Calculated properties

NaCl-type CsF | DFT (PBE) | calculated E_gap: 5.2 eV [observed: band gap = 10.0 eV]
rock salt NaBr in Fm3̄m, under 2 GPa | GW (G0W0@PBE) | calculated E_gap: 6.8 eV [observed: NaBr (Fm-3m) at ambient pressure: band gap = 7.7 eV (single crystal)]
Ga2AlN3 in I-4m2, +1% biaxial strain in the (001) plane | rVV10 | calculated E_gap: 2.4 eV [observed: Ga2AlN3 (alloy, P63mc): band gap = 4.09 eV (film, photoluminescence peak)]
Ge₂Si in I4₁/amd | DFT (PBEsol) | calculated E_gap: 0.4 eV
KF in Fm3̄m | GW (G0W0@PBEsol) | calculated E_gap: 9.9 eV [observed: band gap = 11.0 eV]
wurtzite BeTe in P6₃mc | HSE06@PBE | calculated E_gap: 2.8 eV [observed: BeTe (F-43m): band gap = 2.8 eV]
B3 ZnO, +2% (001) biaxial strain, out-of-plane dimension fixed | PBE0@PBE | calculated E_gap: 3.0 eV [observed: unstrained ZnO (zinc blende, F-43m): band gap = 3.27 eV]
hawleyite (CdS), under biaxial strain of +2% in the (111) plane | DFT (r2SCAN) | calculated E_gap: 1.4 eV [observed: unstrained CdS (sphalerite, F-43m): band gap = 2.42 eV (298 K)]
Al₂TaTi in P4/mmm | DFT (PBEsol) | calculated E_gap: 0.0 eV
GaYN₂ in P3m1, -3% (0001) biaxial strain, out-of-plane dimension fixed | HSE06@PBE | calculated E_gap: 2.2 eV
luzonite-type In₀.₂₅Ga₀.₇₅P | WC | calculated E_gap: 1.3 eV
Li₂CN₂ in I4/mmm, +5.4% [100]/[001] shear strain | DFT (PBEsol) | calculated E_gap: 3.7 eV
HfBa₂O₄ in I4/mmm | HSE06@PBE | calculated E_gap: 5.0 eV
Mg6BiAs3 in Cm | HSEsol | calculated E_gap: 1.1 eV
wurtzite ZnTe, under biaxial strain of -2.4% in the (0001) plane | HSE06@PBE | calculated E_gap: 2.2 eV [observed: ZnTe (P63mc): band gap = 2.3 eV (nanostructure, micro-photoluminescence of single nanowires at room temperature)]
Zn2STe in P3m1, -1% biaxial strain in the (0001) plane | HSE06@PBE | calculated E_gap: 1.1 eV [observed: unstrained ZnS0.5Te0.5 (alloy): band gap = 2.36 eV]